First-principles data

Q: What does HSE12 give for a (100) surface slab of LaIrSn3 (with a thickness of about 10 Å, orientation given in the ordered crystal's own axes)?
A: The electron work function is 4.24 eV.

Task: estimate the r2SCAN meta-GGA result for Pt_In in chalcopyrite CuInSe2 (I-42d) (1-in-8 replacement).
Answer: lattice parameter a 5.812 Å, lattice constant c 11.42 Å, avg. dopant–NN distance (4 neighbors) 2.468 Å and ΔV/V (per-atom volumes) -1.843 %

Task: estimate the r2SCAN meta-GGA result for LiAgHgBr4 (I-4).
Answer: CBM effective mass 0.36 m_e

Q: What does rVV10 give for a sheet of AsP (C2/m) (3 layers)?
A: The ionization potential is 4.93 eV.

Task: estimate the r2SCAN meta-GGA result for neutral Vac_Sc (4-fold site) in Sc4S3 (Cmmm) (supercell size: 28 atoms, chemical potential limit: Sc-rich).
Answer: defect formation energy 1.72 eV

Task: estimate the DFT (PBEsol) result for GdGa2 (P6/mmm).
Answer: lattice parameter a 4.188 Å, lattice constant c 4.071 Å, density 7.970 g/cm³, mean nearest-neighbor separation 2.665 Å and shortest interatomic distance 2.418 Å
In experiments on it, a = 4.221, c = 4.141 Å (AlB2 type, X-ray diffraction).

Q: What does DFT (PBEsol) give for the (001) facet of V11Ir (Immm) (12.5 Å thick)?
A: The γ_surf is 3.00 J/m^2.

Q: What does DFT (PBEsol) give for SnC7 (P-43m)?
A: The ΔH_f is 1.31 eV/atom.

Q: What does PET-OMAD-S (machine-learned potential) give for the (001) facet of Nb3Ru (Cmcm) (6.8 Å thick)?
A: The γ_surf is 2.45 J/m^2.

Task: estimate the r2SCAN meta-GGA result for FeCo2Pt (I-4m2).
Answer: lattice parameter a 3.680 Å, lattice constant c 7.324 Å, density 12.35 g/cm³, mean nearest-neighbor separation 2.596 Å and shortest interatomic distance 2.596 Å

Q: What does DFT (PBEsol) give for the (101) facet of V5WRu4 (P4/mmm) (11.7 Å thick)?
A: The DOS within ~0.2 eV of E_F is 1.105 states/eV per atom.

Q: What does SCAN give for the (100) facet of K2MgGeSe4 (I-42m) (11.9 Å thick)?
A: The ionization potential is 6.03 eV.

Task: estimate the HISS result for Co2Pt2Cu (Imm2).
Answer: net magnetic moment μ 0.91 Bohr magnetons per atom

Q: What does DFT-LDA give for the (001) surface of Pd2B (Pnnm) (6.2 Å film)?
A: The electron work function is 5.14 eV.

Q: What does DFT (PBEsol) give for the (10-10) facet of MgCu3Zn2 (P6_3/mmc) (10.8 Å thick)?
A: The DOS within ~0.2 eV of E_F is 0.368 states/eV per atom.

Q: What does EV93 give for the (10-10) facet of MgCd3Zn2S6 (P31m) (12.0 Å thick)?
A: The CBM depth below vacuum is 3.25 eV.

Q: What does r2SCAN+rVV10 give for hexagonal GaTe (P6_3/mmc)?
A: The calculated largest spacing between adjacent energy levels near the Fermi level is 0.493 eV and the calculated occupied-unoccupied gap is 0.493 eV.
When GaTe (P63/mmc) is measured, the smallest direct gap is 1.45 eV (film, optical transmission).

Q: What does MACE-MPA-0+D3(BJ) (machine-learned potential) give for Y_Ca in CaCuF5 (C2/c) (1-in-4 replacement) (remark: not the ground state)?
A: The ΔE_sub is -3.71 eV.

Q: What does PET-MAD-S 1.6 (machine-learned potential) give for Zr2Ta2WC5 (C2/m)?
A: The Hill shear modulus is 157.3 GPa, the Hill-averaged Young's modulus is 390.6 GPa, the isotropic Poisson ratio (VRH) is 0.241, the aggregate compressional wave velocity V_P is 6.403 km s⁻¹, the shear sound speed (polycrystalline) is 3.739 km s⁻¹ and the elastic Debye temperature θ_D is 544.9 K.

Task: estimate the TM result for the (010) facet of Bi2S2Se (Immm) (5.5 Å thick) (remark: doubtful: it includes the strain energy of another functional's geometry).
Answer: γ_surf 0.18 J/m^2

Q: What does r2SCAN-L give for the (100) surface of Pb4SnSe5 (C2/m) (18.6 Å film)?
A: The ionization potential is 4.32 eV.

Task: estimate the r2SCAN meta-GGA result for a neutral O vacancy (site 2 of 4) in TiSi3O8 (Pmmm) (36-atom cell).
Answer: average nearest-neighbor outward relaxation at the defect site -0.029 Å and displacement d_max of the most displaced host atom 0.126 Å

Task: estimate the OFR2 result for BaSbO3 (C2/m).
Answer: calculated bandgap 0.68 eV
Experimentally, BaSbO3 (breathing-distorted cubic perovskite, Fm-3m) has a smallest direct gap of 2.54 eV (powder, 300 K, diffuse reflectance spectroscopy).

Q: What does N12 give for Sc4Au3Cu (P4/mmm)?
A: The DOS within ~0.4 eV of E_F is 0.920 states/eV per atom.